Calculated properties

According to r²SCAN, ReB [Cmcm] has a density of 16.29 g/cm³, a cohesive energy of 6.86 eV/atom and a states at Fermi level of 0.43 per eV per atom.
At the r2SCAN+rVV10 level, In2Se3 [#160] shows a computed band gap of 1.0 eV. Experimentally, it has a band gap of 1.25 eV (alpha (3R), rhombohedral layered, 300 K, scanning tunnelling spectroscopy).
At the AFQMC on cohesion (against r2SCAN) level, α-cristobalite GeO2 [#92] shows a correction by AFQMC to the cohesive energy of 0.04 eV per atom.
At the r2SCAN+U level, Cu3ZnFe8O16 [P1] shows a density of 5.36 g/cm³ and an energy above competing phases of 24 meV/atom.
According to r²SCAN, CoHfV2 [#160] (NM calculation) has a volume of 14 Å³ per atom.
At the r²SCAN level, RhTa2Zn [#123] shows a volume of 16 Å³ per atom.
At the r2SCAN+rVV10 level, BrNRe [#59] shows a formation energy of 0.0 eV per atom.
According to r²SCAN, YBO3 [P21] has a shear modulus of 85 GPa and a Young's modulus of 218 GPa.
At the r2SCAN+rVV10 level, CuPtS2 [P6222] shows a density of 8.13 g/cm³, an energy above competing phases of 209 meV/atom, a cohesive energy of 4.30 eV/atom and a states at Fermi level of 0.51 per eV per atom.
According to r²SCAN, AuGaO5Pd2 [#6] has a formation energy of -0.8 eV per atom.
At the r2SCAN+rVV10 level, a (1 0 1) slab of Ag4SSe [#4] shows a surface energy of 0.6 J/m².
At the r2SCAN+U level, Cu3O2 [#65] shows a shear modulus of 12 GPa and a Young's modulus of 34 GPa.